| Formula | Symmetry | Case | Functional | Remark | Result | expt. |
|---|---|---|---|---|---|---|
| ScZrRuAu intermetallic | P4mm, no. 99 | on the lattice of ScZrRuRh | PBEsol | doubtful | mean Fermi velocity 4.221 10⁵ m/s | - |
| InGa₄N₃Sb₂ | R3m, no. 160 | - | HSE06 | - | theoretical band gap 0.00 eV | - |
| Pb₄HgSTe₄ | R3m, no. 160 | - | PET-OMAD-S (machine-learned potential) | doubtful: the cell is unstable against strain in DFT | elastic constant C11 45.49 GPa; elastic constant C12 49.20 GPa; elastic constant C13 36.71 GPa; elastic constant C33 59.52 GPa; elastic constant C44 -5.33 GPa | - |
| In₃Ga₂AlN₆ (indium gallium aluminum nitride) | P3m1, no. 156 | - | PBEsol | - | theoretical band gap 0.23 eV | - |
| HfW₂AlN₄ (hafnium tungsten aluminum nitride) | P3m1, no. 156 | - | PET-OMat-S (machine-learned potential) | without LO-TO splitting | highest zone-center phonon 764 cm-1 | - |
| CsIrO₂ (cesium iridium oxide) | P3̄m1, no. 164 | - | SevenNet-l3i5 (machine-learned potential) | - | elastic constant C44 15.55 GPa; Poisson's ratio (Hill average) 0.366 | - |
| TiMoS₂Te₂ | P3m1, no. 156 | - | HSE06+D3(BJ) | - | formation energy -0.85 eV/atom | - |
| LiRuF6 | R-3 | - | PBEsol | - | formation energy -2.10 eV/atom | - |
| Ta5Cr | C2/m | +1% uniaxial strain along [001] | TM | - | density of states within about 0.2 eV of the Fermi level 1.196 states/eV per atom | - |
| Sc₃ZrSn₂ intermetallic | P4̄m2, no. 115 | - | PET-MAD-S 1.6 (machine-learned potential) | - | shear modulus (Hill average) 43.32 GPa; Young's modulus (Hill average) 107.9 GPa; elastic constant C11 109.7 GPa; elastic constant C12 53.09 GPa; elastic constant C13 40.21 GPa; elastic constant C33 151.6 GPa | - |
| molybdenum monocarbide (MoC) | Cmcm, no. 63 | - | PBEsol | - | density of states within about 0.2 eV of the Fermi level 0.487 states/eV per atom; mean Fermi velocity 5.921 10⁵ m/s | - |
| ScNbRh₄ intermetallic | F4̄3m, no. 216 | - | optPBE-vdW | without LO-TO splitting | highest zone-center phonon 323 cm-1 | - |
| RbCuS (rubidium copper sulfide) | Cmcm, no. 63 | - | MS-PBEl | - | energy relative to the I4/mmm structure -23.67 meV/atom | - |
| gamma-TaNO | - | -2.4% biaxial strain in the (001) plane, other dimensions held | HSE06 | - | theoretical band gap 3.45 eV | unstrained TaNO (C2/m): optical gap 2.15 eV (roughly, at an unstated temperature) |
| Hg₂Zn₂Se₃Te | Cm, no. 8 | - | BEEF-vdW | - | lowest optical phonon at the zone centre (negative if imaginary) 18.44 cm⁻¹ | - |
| rock-salt strontium oxide | - | - | PBEsol | without LO-TO splitting | highest zone-center phonon 203 cm-1 | highest zone-centre phonon 224.2 cm⁻¹ (TO mode) |
| SrCa₃S₄ (strontium calcium sulfide) | P4/mmm, no. 123 | -1.5% uniaxial strain along [110] | r2SCAN | - | energy relative to the unstrained cell 2.236 meV/atom; uniaxial stress, positive in tension -2.029 GPa | - |
| rhodium trifluoride (RhF₃) | R3̄c, no. 167 | - | r2SCAN | - | mean electronic relative permittivity 5.420; long-wavelength refractive index (mean over directions) 2.328 | - |
| VCu2 | Cmcm | - | HSEsol | - | volume 11.9 Å³/atom | - |
| Nb₆BiSb (niobium bismuth antimonide) | Pm3̄, no. 200 | - | PET-OMAD-S (machine-learned potential) | - | shear modulus (Hill average) 74.24 GPa; Young's modulus (Hill average) 193.4 GPa; highest zone-centre vibration of the computed cell 224.3 cm⁻¹; energy of mixing from Nb3Sb and Nb3Bi in the Pm-3n structure 1.192 meV/atom; Poisson's ratio (Hill average) 0.302; longitudinal speed of sound in a polycrystal 5.108 km/s | - |
| Mg₄ZnS₂TeSe₂ | Cm, no. 8 | - | r2SCAN | - | electron effective mass 0.22 m_e | - |
| PtPd₂Cd intermetallic | P4/mmm, no. 123 | - | PET-MAD-S 1.6 (machine-learned potential) | - | bulk modulus 156 GPa | - |
| CaAl₂C₂ (calcium aluminum carbide) | P3̄m1, no. 164 | - | MACE-MPA-0 (machine-learned potential) | without LO-TO splitting | highest zone-center phonon 569 cm-1 | - |
| Ta₂NbPd₆Al₃ intermetallic | Cmmm, no. 65 | - | SCAN | - | theoretical band gap 0.00 eV | - |